SnAlLiS₄ in I4̄ by HSE06 hybrid DFT (remark: without LO-TO splitting) => top zone-centre optical mode 451 cm⁻¹
Zr₃C₂ in P3̄m1, (112̄0) biaxial strain, ε = -0.75% by r2SCAN meta-GGA => out-of-plane strain normal to (112̄0) 0.391 %
SiTe2 in Ibam by PET-OMat-S+D3(BJ) (machine-learned potential) => ΔHf 0.02 eV/atom
PtPd₂V in P4/mmm, (100) biaxial strain, ε = -0.8% by PBEsol+DMFT => max. long-lived d moment (PM state) 1.436 Bohr magnetons, maximum instantaneous local moment of a d shell 2.281 Bohr magnetons, effective mass enhancement 2.236
MgZn4Se5 in I-4 by GGA-PBEsol => lowest ω_opt(Γ) (< 0 if imaginary) 72.22 cm⁻¹, relative permittivity εr (electronic contribution, averaged over directions) 6.763, zero-frequency electronic refractive index (directional average) 2.601, optical birefringence (extraordinary minus ordinary) -0.002
RuCaSr₃N₄ in P1 by HSE06 hybrid DFT => ΔHf -0.43 eV/atom
LiZn2GaSe4 in I-42m by r2SCAN meta-GGA (remark: without LO-TO splitting) => top zone-centre optical mode 362 cm⁻¹
HgMgSe₂ in P4̄m2 by PET-OMAD-S (machine-learned potential) => average κL at room temperature 0.973 W/mK, phonon thermal conductivity κph in the plane normal to c at room temperature 1.132 W/mK, κL,c(300 K) 0.656 W/mK, average κL at room temperature (isotopically pure) 0.982 W/mK
SnLaMg in P6₃/mmc by SevenNet-0 (machine-learned potential) => ΔHf -0.60 eV/atom
SiSn in R3̄m, -1% uniaxial strain parallel to [0001] by MACE-MPA-0 (machine-learned potential) => strain energy Es 0.716 meV/atom, uniaxial stress (tension positive) -0.846 GPa
TaNb3Se2 in P4mm, +3% biaxial strain in the (001) plane by TPSS => DOS near EF (about ±0.2 eV) 0.555 states/eV per atom
CuAu5 in Cmmm by HSE06 hybrid DFT => DOS near EF (about ±0.2 eV) 0.218 states/eV per atom
MoW2B6 in R-3m by HSE06 hybrid DFT => bulk elastic modulus 332 GPa
Ba₂STe in R3m by HSE06 hybrid DFT => calculated direct gap Eg,dir 3.219 eV
AlTa₂ in P6̄2m by DFT-LDA => ΔHf -0.04 eV/atom; vs experiment: AlTa2 (P42/mnm): formation enthalpy -34.2 kJ/mol, or -0.118 eV/atom (298 K, Knudsen effusion mass spectrometry)
stannite Cu2ZnSiTe4 in I-42m by PET-OMAD-S (machine-learned potential) => ΔHf -0.13 eV/atom
Sc5GaN6 in P2/m by r2SCAN meta-GGA => bulk elastic modulus 213 GPa
InCuSr₂O₃S in P4/nmm by HSE06 hybrid DFT => calculated bandgap energy 2.00 eV; vs experiment: band gap 2.29 eV (powder, diffuse reflectance)
Zn₁₂Mn in Im3̄ by r2SCAN meta-GGA => total magnetic moment per atom 0.27 μB per atom
PSCl in P3m1 by HSE06+D3(BJ) => atomic volume 19.4 Å³ per atom
K₂H₂TeS in Cm by r2SCAN meta-GGA => atomic volume 25.5 Å³ per atom
In₄PdNi in P4/mmm by MS2 => atomic volume 20.3 Å³ per atom
AlGaSc₂N₄ in I4̄ by PET-OMat-S (machine-learned potential) => lowest ω_opt(Γ) (< 0 if imaginary) 220.5 cm⁻¹, average κL at room temperature 37.23 W/mK, phonon thermal conductivity κph in the plane normal to c at room temperature 38.29 W/mK, κL,c(300 K) 35.12 W/mK, average κL at room temperature (isotopically pure) 37.77 W/mK
SnGe₃ in R3m, (0001) biaxial strain, ε = +0.5% by r2SCAN meta-GGA => atomic volume 26.1 Å³ per atom
CaMgIn in P4/nmm, at 1 GPa by GGA-PBEsol => lowest ω_opt(Γ) (< 0 if imaginary) 72.36 cm⁻¹
LiMgSeI in R3m by r2SCAN meta-GGA => directionally averaged hole effective mass (harmonic mean) 0.708 m_0
PtY₂Ge in Amm2 by PET-OMat-S (machine-learned potential) => lowest ω_opt(Γ) (< 0 if imaginary) 84.64 cm⁻¹
CaF2-type FeSi₂, +3.6% biaxial (001) strain at constant perpendicular cell length by DFT-LDA => DOS near EF (about ±0.2 eV) 0.898 states/eV per atom, ⟨vF⟩ 3.946 10⁵ m/s, strain energy Es 38.12 meV/atom, average in-plane normal stress (+ tensile, − compressive) 12.34 GPa
PbOsTaLi in F4̄3m by PBE0 => calculated bandgap energy 1.98 eV
IrPd₅Mo₂ in Amm2 by DFT-LDA => DOS near EF (about ±0.2 eV) 0.777 states/eV per atom
Pt₂CsFr₃H₄ in Amm2 by r²SCAN-L => atomic volume 27.4 Å³ per atom
GaPt₂Ti₃ in P4/mmm by optB88-vdW => DOS near EF (about ±0.2 eV) 1.034 states/eV per atom